Computed values

the Bethe-Salpeter equation for an X-ray absorption spectrum (on r2SCAN's bands) run on Cu2MgSiS4 (space group I-42m) finished: Bethe–Salpeter S 1s photoabsorption cross section at the lowest-energy peak = 0.21 Mb
r2SCAN run on Ca2La2In2N (space group #139), (001) slab finished: surface energy per unit area = 0.27 J/m^2
r2SCAN run on ScNiSn (space group #62), (101) slab, spin-paired calculation finished: surface energy per unit area = 1.23 J/m^2
r2SCAN run on Zr3RhO (space group #62), spin-paired calculation finished: volume per atom = 16.8 Å³/atom
r2SCAN run on ZnBe3Se4 (space group P-43m) finished: crystal density = 4.57 g/cm^3, energy above the lowest-energy combination of other phases = 25 meV per atom, cohesive energy of the solid = 3.76 eV/atom
r2SCAN run on ScAsO3 (space group #62) (remark: without LO-TO splitting) finished: highest-frequency Γ mode without LO–TO splitting = 675 cm^-1
r2SCAN run on palladium triphosphide (PdP3) (space group #204) finished: modulus of rigidity = 58 GPa, Young's modulus = 150 GPa
DD-r2SCANH with spin-orbit coupling run on beta-silver gallium oxide finished: Eg^dir − Eg (DD-r2SCANH) = 0.08 eV
r2SCAN run on anti-ThCr2Si2-type La2BiO2 finished: transparency bandwidth above the lowest plasmon energy = 0.62 eV, width of the spectral range with hyperbolic behavior = 1.66 eV, CIE 1976 a,b chroma = 29, CIELAB L* = 45.1, a* (+ red, − green) = 27, b* (yellowness/blueness) = -11
Boltzmann equation in the hybrid HSE06 run on Ca3Al2O6 (space group I4/mmm) finished: relative weight of the Wigner coherence term in κ_lat at 300 K (BTE with the HSE06 hybrid functional) = 12.08 %, HSE06 Boltzmann-transport lattice thermal conductivity anisotropy (highest/lowest direction) at 300 K = 1.84, κL along the lowest-κL direction (HSE06, 300 K) = 4.37 W/(m·K), HSE06-BTE average phonon linewidth normalized by frequency at 300 K = 2.90 %, average κL at 300 K (HSE06, BTE) = 6.82 W/(m·K)
r2SCAN run on Ti4Rh7Ge6 (space group #229) finished: net magnetization = 0.00 μ_B/atom
r2SCAN run on FeSn4 (space group #123) finished: E_f = 0.14 eV/atom
r2SCAN run on GaAl2C (space group #194) finished: lowest principal value of ρe-ph at 300 K from r2SCAN with any correction for spin-orbit interaction = 13.85 μΩ·cm
r2SCAN run on GePN3 (space group #4), (10-1) slab finished: surface energy per unit area = 1.36 J/m^2
r2SCAN run on CeGaSbO6 (space group #149) finished: crystal density = 6.31 g/cm^3, energy above the lowest-energy combination of other phases = 46 meV per atom, cohesive energy of the solid = 5.33 eV/atom
r2SCAN run on Th3P4-type La3Te4 finished: incompressibility = 54 GPa; vs expt.: bulk modulus 50 GPa (experimental value quoted in Table 1)